Simulation summary

Zn₂OS (space group #33) by HSEsol -> atomic volume 15.0 Å3/atom
SrZn₃Al₂ (space group #65) by r²SCAN -> atomic volume 18.9 Å3/atom
In₂GeTeSe (space group #156) by r2SCAN+rVV10 -> atomic volume 30.6 Å3/atom
LiTiTa₂N₄ (space group #164) by r²SCAN -> atomic volume 10.2 Å3/atom
Zr₃₂BC₂₄N₇ (space group #123) by PBEsol -> atomic volume 12.6 Å3/atom
ZrTiFeNiSb2 (space group I212121) by r2SCAN+rVV10 -> atomic volume 17.8 Å3/atom
TiAl₂Si (space group #139) by r²SCAN -> atomic volume 14.8 Å3/atom
Sr₇Cu₂₄PdO₃₂ (space group #35) by r2SCAN+U -> atomic volume 13.2 Å3/atom
ortho-II YBCO6.5 by r²SCAN -> atomic volume 13.9 Å3/atom; vs measured: volume 14.02 Å³/atom (diffraction)
KZr₂AsN₂ (space group #164) by r²SCAN -> atomic volume 17.2 Å3/atom
LaPt (space group #194) by r²SCAN -> atomic volume 26.6 Å3/atom
LiPtBi (space group #194) by r2SCAN+rVV10 -> atomic volume 19.2 Å3/atom
Na₂LiBa₄AgTe₄F₄ (space group #115) by r2SCAN+rVV10 -> atomic volume 24.8 Å3/atom
CsSc7In6Te14 (space group R-3) by r2SCAN+rVV10 -> atomic volume 31.1 Å3/atom
Zr₂SbN₂ (space group #164) by PBEsol -> atomic volume 16.5 Å3/atom
Li₇MgSi₈O₇N₉ (space group #1) by r2SCAN+rVV10 -> atomic volume 9.9 Å3/atom